DFT results

- CaLiBr3Cl2 (space group Pnma): HSEsol computed minimum direct band gap 2.89 eV, computed band gap with SOC 2.85 eV, D_calc 3.08 g/cm^3, formation energy with respect to competing phases 49 meV per atom
- Tl2GeS4 (space group P2_1/c): r2SCAN+rVV10 computed minimum direct band gap 2.09 eV
- ilmenite lithium niobate: HSEsol computed minimum direct band gap 5.60 eV, computed band gap with SOC 5.60 eV, D_calc 4.52 g/cm^3, formation energy with respect to competing phases 31 meV per atom; vs expt.: LiNbO3 (R3c): smallest direct gap 4.0 eV (single crystal, 298 K, direct transition), optical gap 3.81 eV (optical absorption); LiNbO3 (trigonal 3m, R3c): density 4.64 g/cm³ (single crystal)
- cubic germanium telluride: DFT-HSE06 computed minimum direct band gap 0.42 eV
- CdHgAs2P2 (space group C2): DFT-HSE06 computed minimum direct band gap 1.58 eV
- Ca6CBi2 (space group P4/mmm): DFT-HSE06 computed minimum direct band gap 0.57 eV
- Al2SiTe (space group I-42d): HSE06+D3 computed minimum direct band gap 1.51 eV, computed band gap with SOC 1.39 eV, D_calc 3.43 g/cm^3, formation energy with respect to competing phases 70 meV per atom
- SiTe (space group Cmc21): DFT-HSE06 computed minimum direct band gap 1.08 eV
- CuB3SeS3 (space group C2/m): DFT-HSE06 computed minimum direct band gap 2.32 eV
- YAgO2 (space group I41/amd): DFT-HSE06 computed minimum direct band gap 3.17 eV
- HgCd4Te5 (space group R3m): HSE06+D3 computed minimum direct band gap 1.13 eV, D_calc 6.38 g/cm^3, formation energy with respect to competing phases 2 meV per atom; vs expt.: HgCd4Te5 (alloy, F-43m): band gap 1.05 eV (300 K, optical transmission)
- SbSe (space group Pbcm): DFT-HSE06 computed minimum direct band gap 0.73 eV
- Li2Ge2Te3 (space group R-3m): DFT-HSE06 computed minimum direct band gap 1.55 eV
- lead orthosilicate (space group P2_1/c): B3LYP computed minimum direct band gap 4.68 eV, computed band gap with SOC 4.12 eV, D_calc 7.23 g/cm^3, formation energy with respect to competing phases 51 meV per atom; vs expt.: Pb2SiO4 (phase not stated): density 7.6 g/cm³
- NbAlBe2O6 (space group R-3): DFT-HSE06 computed minimum direct band gap 4.92 eV
- chalcopyrite Ga0.5Al0.5As (space group I-42d): DFT-r2SCAN computed minimum direct band gap 1.80 eV